Benchmark for rhombohedral Sb

C66. Calculations give 39.9 GPa with DFT (PBEsol), 40.9 GPa with MS2, 28.3 GPa with RPBE, 44.2 GPa with revPBE+D3, 41.9 GPa with DFT-LDA, 36.5 GPa with PBE0, 35.6 GPa with r2SCAN meta-GGA, 42.6 GPa with HSEsol, 39.7 GPa with r²SCAN+D3, 33.8 GPa with optB88-vdW, 31.8 GPa with rVV10, 33.2 GPa with DFT (PBE), 36.4 GPa with vdW-DF3-opt2 and 41.1 GPa with PBE+D3. Experiment gives 34.2 GPa (single crystal, 298 K).

Poisson's ratio. Calculations give 0.236 with rVV10, 0.22 with MS2, 0.217 with vdW-DF3-opt2, 0.208 with r²SCANh, 0.223 with DFT-LDA, 0.223 with optB88-vdW, 0.208 with AM05, 0.23 with DFT (PBEsol), 0.209 with r2SCAN meta-GGA, 0.269 with vdW-DF2, 0.207 with r²SCAN+D4, 0.211 with r²SCAN0, 0.26 with OFR2 and 0.218 with DFT (PBE). Experiment gives 0.25 (α-As type) and 0.33 (293 K).

Debye temperature. Calculations give 218.6 K with DFT (PBEsol), 204.5 K with PET-OMAD-S (machine-learned potential), 191 K with DFT (PBE), 213 K with PBE0, 201 K with rev-vdW-DF2, 154 K with BEEF-vdW, 174 K with revPBE, 222 K with DFT-LDA, 184.2 K with PET-OMat-S (machine-learned potential), 192 K with r2SCAN meta-GGA, 192 K with optB88-vdW, 253 K with HSE06+D3, 204 K with r²SCAN+D4 and 164 K with RPBE. In the lab it is 211 K (rhombohedral, 0 K), 201 K (rhombohedral, mean characteristic temperature), 200 K (calorimetric, heat capacity Debye fit) and 207 K (calorimetric).

Volume. Calculations give 30.68 Å³/atom with vdW-DF-cx, 32.04 Å³/atom with PET-OMat-S (machine-learned potential), 30.15 Å³/atom with PET-OMat-S+D3(BJ) (machine-learned potential), 31.03 Å³/atom with PBE+rVV10L, 31.38 Å³/atom with PBE0, 28.02 Å³/atom with PET-OMAD-S+D3(BJ) (machine-learned potential), 30.53 Å³/atom with vdW-DF-C09, 31.15 Å³/atom with HSE06 hybrid DFT, 30.66 Å³/atom with r²SCAN+rVV10, 29.68 Å³/atom with DFT-LDA, 31.49 Å³/atom with r2SCAN meta-GGA, 29.77 Å³/atom with PET-OMAD-S (machine-learned potential), 29.81 Å³/atom with DFT (PBEsol) and 32.08 Å³/atom with SevenNet-0 (machine-learned potential). In the lab it is 29.99 Å³/atom (78 K, diffraction), 30.14 Å³/atom (diffraction), 29.96 Å³/atom (4 K, diffraction) and 30.21 Å³/atom (299 K, diffraction).

Grüneisen parameter at 300 K. Calculations give 0.984 with DFT (PBEsol), 0.885 with PET-OMAD-S (machine-learned potential), 0.93 with r²SCAN+rVV10, quasi-harmonic to first order and 0.94 with r²SCAN+rVV10. Measurements give 0.92 (expansion).

C33. Calculations give 20.7 GPa with RPBE, 31.6 GPa with r2SCAN meta-GGA, 51.17 GPa with DFT-LDA, 44.3 GPa with vdW-DF3-opt2, 42.2 GPa with rev-vdW-DF2, 31 GPa with r²SCANh, 25.3 GPa with revPBE, 41.48 GPa with PET-OMat-S (machine-learned potential), 52.41 GPa with DFT (PBEsol), 35.78 GPa with DFT (PBE), 46.6 GPa with AM05, 50.7 GPa with vdW-DF-cx, 38 GPa with rVV10 and 33.7 GPa with PBE0. In the lab it is 44.9 GPa (α-As type), 45 GPa (single crystal, 295 K) and 42.7 GPa (single crystal, 293 K, ultrasonic).

Lattice constant c. Calculations give 11.15 Å with vdW-DF-cx, 11.32 Å with r²SCAN+D3, 11.61 Å with r2SCAN meta-GGA, 11.26 Å with HSEsol, 11.33 Å with r²SCAN+D3(BJ), 11.55 Å with optB88-vdW, 11.03 Å with PBE+D3, 11.71 Å with PBE0, 11.03 Å with MS2, 11.49 Å with DFT (PBE), 11.37 Å with rev-vdW-DF2, 10.82 Å with revPBE+D3, 11.05 Å with DFT (PBEsol) and 10.95 Å with DFT-LDA. In the lab it is 11.105 Å (diffraction) and 11.279 Å (powder, 298 K).

Thermal expansion at 300 K. Calculations give 10.57 10⁻⁶/K with DFT (PBEsol), 10.8 10⁻⁶/K with PET-OMAD-S (machine-learned potential), 12 10⁻⁶/K with r²SCAN+rVV10 and 11.87 10⁻⁶/K with r²SCAN+rVV10, quasi-harmonic to first order, by r²SCAN with dispersion forces. Measurements give 10.5 10⁻⁶/K (hexagonal, 273 to 373 K) and 11 10⁻⁶/K (trigonal).

Melting point. Calculations give 754.2 K with DFT (PBEsol). In the lab it is 630.5 °C, or 903.6 K (freezing point) and 904 K (rhombohedral).

Bulk modulus. Calculations give 38.8 GPa with HSE06 hybrid DFT, 37 GPa with optB86b-vdW, Reuss's bound, as under hydrostatic pressure, 19.9 GPa with RPBE, Reuss's bound, as under hydrostatic pressure, 40.5 GPa with AM05, 50.9 GPa with revPBE+D3, 44.16 GPa with DFT-LDA, 34 GPa with r2SCAN meta-GGA, 34.2 GPa with DFT (PBE), 46.9 GPa with OFR2, Reuss's bound, as under hydrostatic pressure, 36.9 GPa with PBE0, 48.4 GPa with MS2, 38.66 GPa with PET-OMat-S (machine-learned potential), 50.6 GPa with OFR2 and 44.56 GPa with DFT (PBEsol). Experiment gives 38.3 GPa (298 K), 42 GPa (trigonal) and 41.1 GPa (298 K).